Formula, Space group, Case, Method, Volume [Å³ per atom], experiment
Na2CO3, C2/m, -0.75% biaxial strain in the (001) plane, PBE, 11.9, "unstrained Na2CO3 (C2/m): volume = 11.56 Å³/atom (295 K, diffraction)"